Computed values

Compound, Space group, Method, Volume [Å³ per atom], lab value
ScFe10Si2, C2/m, r2SCAN, 12.5, -
Hg2In5Te2, Cmce, r²SCAN+rVV10, 27.9, -
HfGeO4, I41/a, PBEsol, 10.3, volume 10.34 Å³/atom (diffraction)
KSbB2O6, Cc, r2SCAN, 12.3, "volume 12.15 Å³/atom (293 K, diffraction)"
ordered Zr0.5Ti0.5As, P-3m1, r2SCAN, 19.3, -
Sc3RhZn2, P-3m1, r2SCAN, 17.8, -
Ba2SmSbO6, Fm-3m, r²SCAN+rVV10, 15.4, volume 15.37 Å³/atom (diffraction)
CuCd2AlTe4, I-42m, r²SCAN+rVV10, 30.6, -
Ca5CdO6, C2/m, r2SCAN, 13.6, -
AuGeTe, Pmn21, r2SCAN, 26.8, -
CuAsS2, Pnma, r2SCAN, 19.5, -
Nb3Se2, I4/mmm, r2SCAN, 20.3, -
Zr2AlSi, Amm2, r2SCAN, 18.8, -
Zr2TiN, P63/mmc, r2SCAN, 16.8, -
Zr3In, Pm-3m, r2SCAN, 22.3, volume 22.18 Å³/atom (diffraction)
CaSn2Sb2, R-3m, r²SCAN+rVV10, 30.4, -
MnN, R3m, HSE06, 11.7, -
Zn2CoTeO6, C2/c, r²SCAN+U, 11.3, -
AlB2, P6/mmm, r2SCAN, 8.4, -
GaSiO3, P-31m, r2SCAN, 11.5, -
ScPdSn, P-62c, r2SCAN, 19.4, -
CdZnGe2As4, I-4, r2SCAN, 23.9, -
T2-phase Ta5GeB2, -, r2SCAN, 14.2, -
Ho3Zr2Sn3, P63/mcm, r2SCAN, 25.5, -
Mg6Rh5Cu, Immm, r2SCAN, 14.8, -
BaZnS2, Pnma, r²SCAN+rVV10, 24.4, -
Si2BP, R3m, r2SCAN, 15.8, -
Ba2PdZn, R3m, rev-vdW-DF2, 36.6, -
Mg3CrN4, Pmn21, r2SCAN, 12.0, -
Ca3MgH2, Cmcm, r2SCAN, 24.4, -
Cd4ZnTe5, I-4, HSE06, 34.0, -
shandite Co3In2S2, -, r2SCAN, 15.9, volume 15.93 Å³/atom (diffraction)